Simulation summary

Crystal  Symmetry  Method  Calculated band-gap energy [eV]  lab value
Sn3O4  P21/c  QSGW  3.59  Sn3O4 (P21/c): band gap = 2.46 eV (powder, nanostructure, UV-vis diffuse reflectance)